First-principles data

Task: estimate the LDA result for ZnS in R3m.
Answer: average volume per atom 19 Å³/atom
In experiments on ZnS (4-layer polytype, P63mc), the volume is 19.81 Å³/atom (diffraction).

Task: estimate the MS-PBEl result for Ca3Ga2O6 in I4/mmm.
Answer: average volume per atom 13 Å³/atom

Q: What does r2SCAN give for InAl2NP2 in P3m1 (at p = 4 GPa)?
A: The average volume per atom is 18 Å³/atom.

Q: What does GAM give for TiNbMoAl in P4mm?
A: The average volume per atom is 16 Å³/atom.

Q: What does r2SCAN give for LiTiCu4 in F-43m?
A: The average volume per atom is 13 Å³/atom.

Q: What does sX-LDA give for AcRhH6 in R-3m ((0001) in-plane biaxial strain of -2%)?
A: The average volume per atom is 9 Å³/atom.

Q: What does PBEsol give for PoAlGaTe4 in I-4?
A: The average volume per atom is 31 Å³/atom.

Q: What does PBEsol give for Pd5Ni in P4/mmm?
A: The average volume per atom is 14 Å³/atom.